First-principles data

- Y4Bi2Se3 (No. 164): PBE volume 32 Å3/atom
- NaCoPO4 (Aem2): PBE volume 14 Å3/atom; vs experiment: NaCoPO4 (P21/c): volume = 13.75 Å³/atom (150 K, diffraction)
- CsCrS2 (No. 166): PBE volume 23 Å3/atom
- NaTl2MoF6 (No. 225): r²SCAN+U volume 16 Å3/atom; vs experiment: volume = 16.17 Å³/atom (diffraction)
- Pb3ZrF10 (Pnma): PBE0 volume 15 Å3/atom; vs experiment: Pb3ZrF10 (Cmcm): volume = 14.49 Å³/atom (diffraction)
- Cs2PdBr5 (No. 123): r²SCAN+rVV10 volume 36 Å3/atom
- La2HfC2 (No. 164): r²SCAN+rVV10 volume 21 Å3/atom
- Zr7Be2Te2 (No. 12), spin polarization neglected: r2SCAN volume 21 Å3/atom